According to DFT (r2SCAN), MgGa5 (C2/m) has a computed E_g of 0.00 eV.
According to DFT (r2SCAN), a neutral missing Cl atom (site 2 of 3) in WCl4 (tungsten tetrachloride) (C2/m) (40-atom cell) has a total magnetization of the cell of 1 μ_B and a maximum local spin moment of 0.499 μ_B.
According to DFT (r2SCAN), Si-site As (site 2 of 3) in ZnPd3Sr2Si4 (P-4m2) (12.5% As) has an electronic DOS in a window of about ±0.4 eV centered on the Fermi energy of 0.404 states/eV per atom.
According to hybrid DFT (HSE06), Sr-site La in IrSr3LiO6 (R-3c) (1 in 12) has a total magnetization of the cell of 7 μ_B and a maximum local spin moment of 0.999 μ_B.
According to DFT (r2SCAN), Cu-site Ag (site 3 of 3) in Cu9Hf2Sc (C2/m) (1 in 27) has a ΔE_sub of 0.69 eV.
According to DFT (PBEsol), the (100) surface of ZrIrP (Pnma) (16.2 Å film) has a workfunction of 4.59 eV.
At the r²SCAN+rVV10 level, Si-site Bi (site 2 of 5) in Sn2Si5 (C2/m) (1 in 30) (remark: doubtful) shows a total magnetization of the cell of 0.250 μ_B and a maximum local spin moment of 0.028 μ_B.
According to hybrid DFT (HSE06), a (1 0 0)-oriented Ga2TiZr2 surface (P4/mbm) (10.5 Å film) has an electronic DOS in a window of about ±0.2 eV centered on the Fermi energy of 0.431 states/eV per atom, a spin polarization ratio near the Fermi energy of 11.25 % and a maximum local spin moment of 1.337 μ_B.
At the DFT-LDA level, CaY2Zn2 (P4/mbm) shows an electronic DOS in a window of about ±0.2 eV centered on the Fermi energy of 1.256 states/eV per atom.
At the DFT-LDA level, NiPtSi (P4/nmm) shows an electronic DOS in a window of about ±0.4 eV centered on the Fermi energy of 0.184 states/eV per atom.
According to PET-MAD-S 1.6 (machine-learned potential), NaLi3Ca4Tl4Sn4 (P-43m) has a formation enthalpy of -0.44 eV per atom.
According to DFT (r2SCAN), Nb-site Ta in MoW2Nb (Fm-3m) (12.5% Ta) has a cell length a of 6.386 Å, an average nearest-neighbor distance at the 8-coordinate dopant site of 2.769 Å and a per-atom volume change ΔV/V_0 of 0.143 %.
According to SevenNet-0 (machine-learned potential), CoFe7 (P4/mmm) (remark: doubtful: it relaxed to a cell whose proportions differ from the given one's by over 8%) has a V/N of 11.4 Å3/atom.
At the DFT (r2SCAN) level, a neutral Te-on-Cd antisite (site 1 of 4) in Cd2ZnS2Te (P3m1) (36-atom cell, from the pure elements) shows a formation enthalpy of 2.95 eV.
According to DFT (r2SCAN), IrNiCuS4 (Imma) has a cell length a of 6.811 Å, a unit-cell edge length b of 6.952 Å and a c-axis lattice parameter of 9.654 Å.
At the DFT (PBEsol) level, MgPt4Pd4 (I4/mmm) shows an electronic DOS in a window of about ±0.4 eV centered on the Fermi energy of 1.041 states/eV per atom, a Voigt–Reuss–Hill shear modulus of 79.06 GPa, a Hill Young's modulus E_H of 211.2 GPa, a single-crystal elastic constant C11 of 318.5 GPa, a single-crystal elastic constant C12 of 131.4 GPa and a single-crystal elastic constant C13 of 186.6 GPa.
According to DFT (r2SCAN), the (010) surface of Co2V2O7 (C2/m) (8.5 Å film) (remark: doubtful: the cell isn't fully relaxed) has an electron affinity of 5.01 eV.
At the SG4 level, In2MgP2 (P6_3/mmc) shows an electronic DOS in a window of about ±0.4 eV centered on the Fermi energy of 0.084 states/eV per atom.
At the hybrid DFT (HSE06) level, Sb substituting for Bi in Bi6TeO12 (R-3) (1 in 12) shows a ΔE_sub of -0.20 eV.
According to SCAN+rVV10, a neutral Sn interstitial in HfSn3S6Se2 (P3m1) (36-atom cell, from the pure elements) (remark: doubtful: it includes the strain energy of another functional's geometry) has a formation enthalpy of 0.81 eV.
According to DFT (r2SCAN), paramontroseite VO2 (Pnma) has a cell length a of 9.288 Å, a unit-cell edge length b of 2.835 Å and a c-axis lattice parameter of 4.807 Å. When VO2 (Pnma) is measured, a = 9.446 Å (quoted from Muller and Joubert, on the paper's own axes).
According to rev-vdW-DF2, a two-dimensional crystal of 1T'-molybdenum ditelluride (1 layer) has a workfunction of 4.68 eV. In experiments on MoTe2 (1T' (monoclinic), P21/m), the work function is 4.5 eV (film, UPS).
According to DFT-LDA, Mo4Ti4C3N5 (P3m1) has an electronic DOS in a window of about ±0.4 eV centered on the Fermi energy of 0.514 states/eV per atom.
At the DFT (PBEsol) level, a (0 0 1)-oriented Ge5Si surface (C2/m) (10.2 Å film, hydrogen-capped) shows a γ (relative to bulk and molecular H2) of 0.491 J/m2.